First-principles data

ordered ZnS0.5Se0.5 [#115], under biaxial strain of +2.4% in the (110) plane; PET-OMat-S+D3(BJ) (machine-learned potential) (remark: without LO-TO splitting); highest zone-center phonon frequency: 281 cm⁻¹
CoAlNi2 [#160]; PET-OMat-S (machine-learned potential) (remark: without LO-TO splitting); highest zone-center phonon frequency: 357 cm⁻¹
Rb4HCl3 [#123]; PBEsol+D3 (remark: without LO-TO splitting); highest zone-center phonon frequency: 541 cm⁻¹
TaWS4 [#187]; rVV10 (remark: without LO-TO splitting); highest zone-center phonon frequency: 398 cm⁻¹
ordered Sn0.5Ge0.5S2 [#65]; PBE (remark: without LO-TO splitting); highest zone-center phonon frequency: 344 cm⁻¹
InTe, two-dimensional crystal, lattice parameters set to InSe values; PBE (remark: without LO-TO splitting); highest zone-center phonon frequency: 214 cm⁻¹
GaAs, under biaxial strain of +1.5% in the (001) plane; PBE (remark: without LO-TO splitting); highest zone-center phonon frequency: 259 cm⁻¹ [measured: unstrained GaAs (F-43m): highest zone-centre phonon 269.1 cm⁻¹ (polycrystal, 295 K, micro-Raman)]
In2S3 [#167]; revPBE+D3(BJ) (remark: without LO-TO splitting); highest zone-center phonon frequency: 353 cm⁻¹ [measured: In2S3 (tetragonal defect spinel, I41/amd): highest zone-centre phonon 367 cm⁻¹ (Raman scattering)]
hexagonal Ag2O, under biaxial strain of +4.5% in the (0001) plane; PBEsol (remark: without LO-TO splitting); highest zone-center phonon frequency: 309 cm⁻¹ [measured: unstrained Ag2O (Pn-3m): highest zone-centre phonon 540 cm⁻¹ (powder, 300 K, far-infrared absorption)]
Zn2NCl [#156], under biaxial strain of +2% in the (0001) plane; PBE+D3(BJ) (remark: without LO-TO splitting); highest zone-center phonon frequency: 588 cm⁻¹
ReNiBi [#216]; MACE-MPA-0 (machine-learned potential) (remark: without LO-TO splitting); highest zone-center phonon frequency: 171 cm⁻¹
L12 Au3Ni [Pm-3m], at 2 GPa; PBE (remark: without LO-TO splitting); highest zone-center phonon frequency: 167 cm⁻¹
Os [P63/mmc]; LDA (remark: without LO-TO splitting); highest zone-center phonon frequency: 229 cm⁻¹
CoCu [#25]; PET-OMat-S (machine-learned potential) (remark: without LO-TO splitting); highest zone-center phonon frequency: 271 cm⁻¹
ordered Sc0.5In0.5N [#123], at p = 6 GPa; SevenNet-0 (machine-learned potential) (remark: without LO-TO splitting); highest zone-center phonon frequency: 464 cm⁻¹
BaSc2SnO6 [R32]; rigid-ion Morse (force field) (remark: without LO-TO splitting); highest zone-center phonon frequency: 847 cm⁻¹
ZrGa12 [#225]; PET-OMat-S (machine-learned potential) (remark: without LO-TO splitting); highest zone-center phonon frequency: 291 cm⁻¹
CaZnGeSe3 [#174]; PET-OMat-S (machine-learned potential) (remark: without LO-TO splitting); highest zone-center phonon frequency: 174 cm⁻¹
IrNiSi [#38]; MACE-MPA-0 (machine-learned potential) (remark: without LO-TO splitting); highest zone-center phonon frequency: 407 cm⁻¹
NiAs-type MnSe [#194], under biaxial strain of +1% in the (0001) plane; PBE (remark: without LO-TO splitting); highest zone-center phonon frequency: 190 cm⁻¹
ordered Mg0.5Zn0.5Te [#156]; PBEsol (remark: without LO-TO splitting); highest zone-center phonon frequency: 262 cm⁻¹
ordered Cd0.5Zn0.5WO4 [#3]; CHGNet 0.3.0 (machine-learned potential) (remark: without LO-TO splitting); highest zone-center phonon frequency: 827 cm⁻¹
K5AgSe3 [P-62m], +1.5% biaxial strain in the (0001) plane, other dimensions held; PBEsol (remark: without LO-TO splitting); highest zone-center phonon frequency: 165 cm⁻¹
Na2ZnNbO4 [#187]; SevenNet-l3i5 (machine-learned potential) (remark: without LO-TO splitting); highest zone-center phonon frequency: 737 cm⁻¹